{"compound": "WC-type NbN", "space_group": "#187", "system": "(101̄0) in-plane biaxial strain of -3%", "method": "GGA-PBEsol", "electronic DOS in a window of about ±0.2 eV centered on the Fermi energy [states/eV per atom]": 0.125, "directionally averaged bare plasma frequency [eV]": 2.451, "directionally averaged resistivity–mean free path product [10⁻¹⁶ Ω m²]": 37.17, "energy difference ΔE with respect to the unstrained lattice [meV atom⁻¹]": 47.44, "average in-plane stress (tensile positive) [GPa]": -25.05, "measured": "NbN (Fm-3m): plasma energy 8.89 eV (film, Drude-Lorentz fit to a published dielectric function)"}
{"compound": "tetragonal LuNbO₄", "space_group": "#125", "method": "MACE-MPA-0+D3(BJ) (machine-learned potential)", "highest Γ-point phonon frequency of the simulation cell [cm^-1]": 773.9}
{"compound": "rhombohedral Hf₂IrNi₃", "space_group": "#166", "method": "AM05", "cell volume per atom [Å^3/atom]": 14}
{"compound": "tetragonal Mg₃BeN₂O", "space_group": "#123", "method": "GGA-PBEsol", "formation energy per atom [eV atom⁻¹]": -1.4}
{"compound": "tetragonal AlTe", "space_group": "#140", "method": "MS0", "cell volume per atom [Å^3/atom]": 27}
{"compound": "NbTiGe2", "space_group": "P2/m", "method": "HSE", "min. optical phonon freq. at Γ (imag. as negative) [cm^-1]": 56.59}
{"compound": "cubic CuInGa₄O₈", "space_group": "#216", "method": "BEEF-vdW", "remark": "doubtful: it includes the strain energy of another functional's geometry", "formation energy per atom [eV atom⁻¹]": -1.6}
{"compound": "hexagonal SrAuGe", "space_group": "#187", "method": "GGA-PBEsol", "min. optical phonon freq. at Γ (imag. as negative) [cm^-1]": 90.35}
{"compound": "Ti₂AlN MAX phase", "method": "GGA-PBEsol", "basal-plane resistivity due to electron-phonon scattering at 300 K [micro-ohm cm]": 16.43, "phonon-limited electrical resistivity ρc at 300 K [micro-ohm cm]": 22.31, "λe-ph": 0.268, "electronic mean free path at T = 300 K [nm]": 8.576, "measured": "resistivity 25 μΩ cm (300 K, residual resistivity ratio 8.6), resistivity 39 μΩ cm (295 K)"}
{"compound": "AlGaN2", "space_group": "R3m", "system": "-1.6% biaxial strain in the (0001) plane", "method": "rMGGAC", "calculated bandgap energy [eV]": 3.4}
{"compound": "tetragonal BeCu₂GeSe₄", "space_group": "#121", "method": "PET-OMAD-S (machine-learned potential)", "cell volume per atom [Å^3/atom]": 20}
{"compound": "RuAg4", "space_group": "R-3m", "method": "HSE", "net magnetic moment μ [μB/atom]": 0.3}
{"compound": "rhombohedral PbHfO₃", "space_group": "#160", "method": "GGA-PBEsol", "formation energy per atom [eV atom⁻¹]": -2.6}
{"compound": "Ca5Sb2OTe", "space_group": "P4/mmm", "method": "GGA-PBEsol", "hole conductivity effective mass (directional harmonic mean) [m0]": 0.204, "G_Hill [GPa]": 30.42, "E_VRH [GPa]": 75.50, "c11 [GPa]": 99.30, "c12 [GPa]": 26.08}
{"compound": "L10 NiFe", "space_group": "#123", "system": "+2.4% shear deformation between [001] and [100]", "method": "DFT-LDA", "electronic DOS in a window of about ±0.2 eV centered on the Fermi energy [states/eV per atom]": 0.746, "average electron speed at the Fermi level [10⁵ m/s]": 3.882, "near-EF spin polarization [%]": -4.01, "max. atomic spin moment ms [μ_B]": 2.305, "energy difference ΔE with respect to the unstrained lattice [meV atom⁻¹]": 3.008, "τ [GPa]": 3.890, "measured": "unstrained Fe0.5Ni0.5 (alloy, Fm-3m): ordered moment 2.54 μB (single crystal, for Fe, 300 K, disordered, neutron scattering)"}
{"compound": "Ti2Co", "space_group": "I4/mcm", "method": "PET-OMat-S (machine-learned potential)", "min. optical phonon freq. at Γ (imag. as negative) [cm^-1]": 106.1}